crystal, space group, expt., method, result
CsMoCl4, Cmcm, -, r2SCAN+U, total magnetic moment per atom 0.0 μB per atom
Th3Se2S4, P3m1, -, r2SCAN+rVV10, total magnetic moment per atom 0.0 μB per atom
SnPtTe, Pca21, -, PBE, total magnetic moment per atom 0.0 μB per atom
rock-salt LiBr, -, volume = 20.81 Å³/atom (diffraction), PBE, cell volume per atom 21 Å^3/atom
Al4Os2Ru3Ti, P4/mmm, -, r2SCAN, density ρ 10.25 g/cm3; decomposition energy ΔEd (compound minus competing phases) 7 meV per atom; cohesive energy 6.10 eV per atom; electronic density of states at the Fermi level N(EF) 0.66 per eV per atom
MnTe, P-3m1, "MnTe (P63/mmc): cohesive energy = 585 kJ/mol (heats of formation); MnTe (hexagonal, P63/mmc): density = 6 g/cm³ (298 K)", r2SCAN, density ρ 4.80 g/cm3; decomposition energy ΔEd (compound minus competing phases) 19 meV per atom; cohesive energy 3.34 eV per atom
CoLiK2Br6, Fm-3m, -, HSE06, computed minimum direct band gap 1.88 eV
Re3AsS3, R-3, -, r2SCAN, total magnetic moment per atom 0.0 μB per atom
AsBrCl4, P-43m, -, rev-vdW-DF2, density ρ 2.40 g/cm3; decomposition energy ΔEd (compound minus competing phases) 113 meV per atom
Mn2Rh3Ge, I4/mmm, -, r2SCAN+rVV10, ΔHf -0.6 eV per atom
ZnP2O6, C2, ZnP2O6 (amorphous): density = 2.88 g/cm³ (melt-quenched glass), r2SCAN, density ρ 2.45 g/cm3; decomposition energy ΔEd (compound minus competing phases) 44 meV per atom; cohesive energy 4.98 eV per atom
V2Co2BaO8, R-3, -, r2SCAN+U, total magnetic moment per atom 0.0 μB per atom
NaClO4, I-4, NaClO4 (Cmcm): volume = 13.58 Å³/atom (diffraction), PBE, cell volume per atom 19 Å^3/atom
MoV2O8, Cmm2, -, r2SCAN+rVV10, total magnetic moment per atom 0.0 μB per atom
Lu2O2Se, P-3m1, -, vdW-DF-cx, density ρ 9.54 g/cm3; decomposition energy ΔEd (compound minus competing phases) -81 meV per atom
Co2CsCl5, Cmmm, -, r2SCAN+U+rVV10, total magnetic moment per atom 0.0 μB per atom